Simulation summary

At the HSE06 level, HfNbC [Fmmm] shows a D(E) averaged from about 0.2 eV below to about 0.2 eV above E_F of 0.383 states/eV per atom.
According to r2SCAN+rVV10, Zr₃Ti₃CuSe₂ [P6̄2m] has a D(E) averaged from about 0.2 eV below to about 0.2 eV above E_F of 0.487 states/eV per atom.
According to WC+SOC, MgPdZn₂ [I4/mmm] has a D(E) averaged from about 0.2 eV below to about 0.2 eV above E_F of 0.221 states/eV per atom and a ⟨v_F⟩ of 10.04 10⁵ m/s.
At the HSEsol+SOC level, Mg₆Al₂N [Fm3̄m] shows a D(E) averaged from about 0.2 eV below to about 0.2 eV above E_F of 0.381 states/eV per atom.
At the optB86b-vdW level, Ti₆AgSb₂ [P6̄2m] shows a D(E) averaged from about 0.2 eV below to about 0.2 eV above E_F of 0.894 states/eV per atom.
According to GGA-PBEsol, dihafnium sulfide [P6₃/mmc] has a D(E) averaged from about 0.2 eV below to about 0.2 eV above E_F of 0.448 states/eV per atom, a direction-averaged Drude plasma frequency of 3.158 eV, a Drude ħω_p (ab-plane component) of 3.105 eV, a ħω_p,c of 3.260 eV, a (ρλ)_avg over directions of 21.55 10⁻¹⁶ Ω m² and an ab-plane ρ × λ of 21.21 10⁻¹⁶ Ω m².
According to GGA-PBEsol, ε-nickel nitride ((101̄0)-plane biaxial strain: +2.4%) has a D(E) averaged from about 0.2 eV below to about 0.2 eV above E_F of 0.613 states/eV per atom, a strain-induced change in total energy of 10.28 meV atom⁻¹ and a mean in-plane normal stress in the tension-positive convention of 7.018 GPa.
At the OFR2 level, ScCo₂Sn [Fm3̄m] (pressure: 20 GPa) shows a D(E) averaged from about 0.2 eV below to about 0.2 eV above E_F of 0.319 states/eV per atom, a ⟨v_F⟩ of 4.557 10⁵ m/s, a near-E_F spin polarization of 85.81 % and a maximum local spin moment of 0.644 Bohr magnetons. Measurements on ScCo2Sn (Fm-3m) at ambient pressure find an ordered moment of 0.55 μB (for Co, magnetization at 5 K).